Calculated properties

Formula & Symmetry & Case & measured & Theory & V/N [Å^3/atom] \\
\hline
monoclinic Y$_2$GeTe$_4$ & P2/c & - & - & r²SCAN+rVV10 & 32.5 \\
tetragonal Bi & I4$_1$/amd & NSP calculation & Bi (R-3m): volume 35.39 Å³/atom (diffraction) & r²SCAN+rVV10 & 33.0 \\